Q: What does BLYP give for a neutral O vacancy (site 3 of 5) in monoclinic yttrium(III) oxide (space group C2/m, #12) (30-atom cell, O-rich) (remark: doubtful: it includes the strain energy of another functional's geometry)?
A: The defect formation enthalpy ΔH_f is 6.78 eV.

Q: What does LAK give for Sn substituting for Bi in a sheet of BiSbS3 (1 in 4)?
A: The largest on-site spin moment is 0.268 Bohr magnetons.

Q: What does HSE06 give for CsRbTiF₆ (space group P3m1, #156)?
A: The calculated lowest direct band-gap energy E_dir is 7.142 eV.

Task: estimate the PBEsol result for the InAl₂Sb₃ (100) surface (space group I4̄m2, #119) (8.9 Å film).
Answer: E_surf 0.55 J m-2

Task: estimate the PBEsol result for Ta₂MoCo₉ (space group R3m, #160).
Answer: a-axis length 5.067 Å, unit cell dimension c 18.40 Å, volumetric mass density 12.03 g/cm3, nearest-neighbor distance averaged over all atoms 2.449 Å and average distance from Ta to its 12 nearest neighbors 2.546 Å

Task: estimate the PBEsol result for the (110) surface of Na3Bi (space group Fm-3m) (8.1 Å film).
Answer: E_vac − E_F 3.57 eV

Q: What does rev-vdW-DF2 give for Ga₄Al₂N₅P (space group P3m1, #156)?
A: The density of states within about 0.4 eV of the Fermi energy is 0.055 states/eV per atom.

Q: What does LDA give for a 2D sheet of InGaSSe (space group P6₃mc, #186) (2 layers) (remark: doubtful)?
A: The electron affinity χ is 4.16 eV.

Task: estimate the r²SCAN result for the Ti₂CN (101̄0) surface (space group R3̄m, #166) (5.2 Å film).
Answer: density of states within about 0.2 eV of the Fermi energy 0.577 states/eV per atom

Q: What does PET-OMAD-S (machine-learned potential) give for the (11-20) surface of RbAsF6 (space group R-3) (3.8 Å film) (remark: doubtful)?
A: The E_surf is 0.08 J m-2.

Task: estimate the r2SCAN+rVV10 result for a 2D sheet of Hf₂TiSe₆ (space group C2/m, #12) (1 layer).
Answer: ionisation energy 5.70 eV

Task: estimate the PBEsol result for the beta-tin-type indium(III) antimonide (100) surface (11.6 Å film).
Answer: calculated E_gap 0.00 eV
In the lab, bulk InSb (F-43m) shows a band gap of 0.16 eV.

Q: What does PBE give for a film with its surfaces parallel to the (001) planes of hafnium digermanide (HfGe₂) (about 9 Å thick)?
A: The E_vac − E_F is 4.09 eV.

Task: estimate the vdW-DF-C09 result for Ni substituting for Co in MnCo₂Ge (space group Fm3̄m, #225) (6.25% Ni).
Answer: density of states within about 0.4 eV of the Fermi energy 0.477 states/eV per atom, cell spin magnetic moment 40.89 Bohr magnetons and largest on-site spin moment 3.036 Bohr magnetons

Q: What does PBEsol give for the (001) surface of TiO2(B) (space group C2/m) (6.3 Å film)?
A: The nearest-neighbor distance averaged over all atoms is 1.857 Å, the z_max − z_min of the slab's atomic positions is 4.615 Å and the separation of the closest pair of atoms is 1.794 Å.

Q: What does rev-vdW-DF2 give for a 2D sheet of rhombohedral bismuth iodide (2 layers)?
A: The electron affinity χ is 4.14 eV.